First-principles data

According to DFT (PBEsol), Cd substituting for Al in AlCu (R-3m) (1 in 16) has a near-Fermi-level density of states (DOS, window half-width ≈ 0.4 eV) of 0.309 states/eV per atom.
According to AM05, Br substituting for Te (site 2 of 2) in Cd6SSe3Te2 (P3m1) (1 in 6) (remark: doubtful: it includes the strain energy of another functional's geometry) has a ΔE_sub of 0.2 eV.
As measured, PbCl2 (Pnma) has a volume of 25.91 Å³/atom (diffraction). According to DFT (PBEsol), cotunnite (PbCl2) (Pnma) has a mean atomic volume of 26 Å3/atom.
According to r2SCAN+D3(BJ), Fe substituting for Mo (next to 2 S and 4 Se) in Mo2S3Se (Imm2) (1 in 8) has a total magnetic moment per cell of 2 μ_B and a largest local magnetic moment (spin contribution) of 2.416 μ_B.
At the PBE+D3(BJ) level, a 2D form of InSe (R3m) (1 layer) shows a VBM depth below vacuum of 6.0 eV.
According to AM05, the La₃Sc(100) surface (Imm2) (5.4 Å film) (remark: doubtful: it includes the strain energy of another functional's geometry) has a surface energy of 1.0 J/m^2.
According to DFT (PBE), Zr2Pt2SiGe3 (Pmm2) has a computed band-gap energy of 0.0 eV.
Experimentally, MgZnO2 (alloy, P63mc) has a band gap of 4.5 eV (film). According to WC, N substituting for O in MgZnO2 (R-3m) (1 in 14) has a computed maximum bandgap in the neighbourhood of the Fermi energy of 2.179 eV and a computed energy separation between the highest filled and lowest empty states of 0.000 eV.